First-principles data

According to DFT-PBEsol, the point defect V_Ti⁰ (site 1 of 3) in Ti₂HfN₃ [#10] (24-atom cell, chemical potentials of the pure elements) (remark: doubtful: it includes the strain energy of another functional's geometry) has a formation energy of 3.06 eV.
At the DFT-PBE level, tetragonal silicon disulfide [#122] shows a lattice parameter a of 5.641 Å, a unit-cell edge length c of 8.727 Å, a theoretical density of 2.205 g/cm^3, a mean nearest-neighbour distance of 2.157 Å and a minimum nearest-neighbour distance of 2.157 Å. When it is measured, a = 5.42, c = 8.718 Å (diffraction). When SiS2 (orthorhombic, Ibam) is measured, the density is 2.02 g/cm³.
At the DFT-PBEsol level, the point defect Mo_Fe⁰ in Fe₃Mo [#194] (simulation box of 24 atoms) shows a mean radial displacement of the defect's first coordination shell (positive outward) of 0.055 Å and a maximum displacement of a host atom from its unrelaxed position of 0.158 Å.
According to PW91, the ZnCd₂MgTe₄ (010) surface [#8] (film thickness 11.5 Å) has a theoretical energy gap of 1.57 eV.
According to PET-OMat-S+D3(BJ) (machine-learned potential), Hg₅CdS₆ [#157] has a bulk modulus B0 of 56 GPa.
At the vdW-DF-cx level, a nanosheet of P-gold(I) bromide (3-layer stack) shows a VBM depth below vacuum of 5.40 eV.
According to PET-OMat-S (machine-learned potential), the point defect As_S (next to 2 Mo and 1 Sn) in MoSnS₄ [#59] (1 out of 16) (remark: doubtful: it includes the strain energy of another functional's geometry) has a substitutional energy of 0.94 eV.
At the DFT-PBE level, Ta3Hf2MnSb2 [Pm] shows a cell volume per atom of 18.8 Å³/atom.
According to rev-vdW-DF2, the point defect Nb_W (site 3 of 3) in W₃TaS₈ [#25] (1 out of 6) has a substitutional energy of -0.75 eV.
At the HSE06@PBE level, the AlGa₂As₃ (010) surface [#44] (film thickness 12.1 Å) shows a VBM depth below vacuum of 5.46 eV.
At the rSCAN level, the hcp rhodium (0001) surface (film thickness 6.5 Å) shows a DOS within ~0.2 eV of EF of 1.980 states/eV per atom.
According to DFT-PBEsol, rock-salt lanthanum arsenide [#225] has a ΔHf of -1.54 eV atom⁻¹. As measured, it has a formation enthalpy of -73 kcal/mol (NaCl structure).
At the DFT-PBEsol level, the point defect Cl_O (site 2 of 6) in TiSiO₄ (titanium orthosilicate) [#3] (1 out of 24) shows a lattice parameter a of 5.883 Å, a cell parameter along the b axis of 5.362 Å, a unit-cell edge length c of 9.291 Å, a doped-site bond distance d_avg, averaged over the 2 nearest neighbours of 2.335 Å and a ΔV_atom/V_atom of 2.351 %.
At the DFT-PBEsol level, the TiZrSr₂O₆ (100) surface [#87] (film thickness 11.2 Å) shows an E_surf of 1.10 J m-2.
At the DFT (LDA) level, TaHfSi [#69] shows a DOS within ~0.2 eV of EF of 0.570 states/eV per atom.
According to DFT-PBEsol, GaMn [#198] has a lattice parameter a of 4.717 Å, a theoretical density of 7.892 g/cm^3, a mean nearest-neighbour distance of 2.451 Å and a minimum nearest-neighbour distance of 2.451 Å.
According to r2SCAN+D3(BJ), As₂S₃ (arsenic trisulfide) [#12] has a lattice parameter a of 13.35 Å, a cell parameter along the b axis of 3.553 Å, a unit-cell edge length c of 9.188 Å and a lattice parameter β (conventional cell) of 95.53 deg.
According to rVV10, Sn₄S₅TeSe₂ [#8] has a DOS within ~0.4 eV of EF of 0.167 states/eV per atom.
At the DFT-PBEsol level, Ni₉PtFe₂ [#65] shows a theoretical density of 10.53 g/cm^3, a mean nearest-neighbour distance of 2.448 Å, a lattice parameter a of 5.005 Å, a cell parameter along the b axis of 15.01 Å, a unit-cell edge length c of 3.507 Å and a mean separation ⟨d⟩ between iron and its 12 closest neighbors of 2.474 Å.
According to DFT (r2SCAN), a (101̄0)-oriented surface of HfN (hafnium nitride) [#194] (film thickness 13.6 Å) has a WF of 3.91 eV. When HfN (Fm-3m) is measured, the work function is 3.7 eV.
According to PBE+D3(BJ), a nanosheet of LaOBiS₂ [#129] (2-layer stack) has a cleaving energy of 0.70 J m-2.
According to DFT (LDA), a (100)-oriented surface of LiGaO₂ (lithium gallate) [#33] (film thickness 8.1 Å) has a VBM depth below vacuum of 6.00 eV.
At the DFT-PBE level, a (010) thin film of ZnBe₃O₄ (~10 Å thick, indexed on the ordered crystal's axes) shows a theoretical energy gap of 0.00 eV.
At the DFT-PBE level, the Zr₂HfN₃ (101̄0) surface [#164] (film thickness 5.5 Å) shows a theoretical energy gap of 0.00 eV.
According to DFT-PBEsol, the rhombohedral bismuth (112̄0) surface (film thickness 18.1 Å) has a WF of 4.14 eV. When Bi (rhombohedral, R-3m) is measured, the work function is 4.4 eV (photoelectric).
According to DFT-PBE, the AlGa₃P₂As₂ (010) surface [#8] (film thickness 7.9 Å) (remark: doubtful: it includes the strain energy of another functional's geometry) has an E_surf of 0.66 J m-2.
At the PET-OMAD-S+D3(BJ) (machine-learned potential) level, the (11-20) surface of Al2NP [P3m1] (3.5 Å film) shows an E_surf of 0.82 J m-2.
According to revPBE, ordered Al₀.₅In₀.₅N [#115] has a bulk modulus B0 of 141 GPa.
According to DFT-PBEsol, AlB2-type zirconium diboride has a DOS within ~0.4 eV of EF of 0.098 states/eV per atom.
At the DFT (r2SCAN) level, CdZn₃Mg₂O₆ [#8] shows a mean separation ⟨d⟩ between zinc and its 4 closest neighbors of 1.986 Å and a mean separation ⟨d⟩ between cadmium and its 4 closest neighbors of 2.168 Å.
At the HSEsol level, a nanosheet of BiSbS₃ [#12] (layer number N = 1) shows a theoretical direct band gap of 1.963 eV.
At the rSCAN level, Se substituting for Te in TeS3 [Im-3m] (1 in 8) (remark: doubtful: it includes the strain energy of another functional's geometry) shows a substitutional energy of -0.08 eV.